Computed values

r2SCAN+rVV10 predicts that Pd5AgSe in P4/mmm, #123 has a density of 10.69 g/cm³, an energy above competing phases of 9 meV/atom, a cohesive energy of 4.15 eV/atom and a states at Fermi level of 0.39 per eV per atom.
r2SCAN+rVV10 predicts that BaSbO3 in Fm-3m, #225 has a density of 6.74 g/cm³, an energy above competing phases of 38 meV/atom and a cohesive energy of 4.99 eV/atom.
PBEsol gives BaCu4Se3 in Cmcm, #63 a formation energy of -0.6 eV/atom.
r²SCAN predicts that CaLu2S4 in C2/m has a density-of-states mass of the electrons of 0.92 mₑ, an electron mass in the lightest direction of 0.33 mₑ, an electron mass in the heaviest direction of 2.44 mₑ, an electrons' distance to the next band at their edge of 1.78 eV, a density-of-states mass of the holes of 1.57 mₑ and a hole mass in the lightest direction of 0.67 mₑ.
optB86b-vdW gives MgGa2As2S4 in R-3m, #166 a volume of 22 Å³/atom.
Experimentally, SmSI (R-3m) has a volume of 32.46 Å³/atom (diffraction). r2SCAN+rVV10 predicts that SmSI in Pmmn, #59 has a volume of 36 Å³/atom.
r2SCAN+D4 gives BiBr2Cl in C2/m, #12 a density of 4.78 g/cm³ and an energy above competing phases of 6 meV/atom.
As measured, ReO3 (Pm-3m) has a formation enthalpy of -610.86 kJ/mol (298 K). r²SCAN gives rhenium trioxide (ReO3) in I41/amd, #141 a formation energy of -1.4 eV/atom.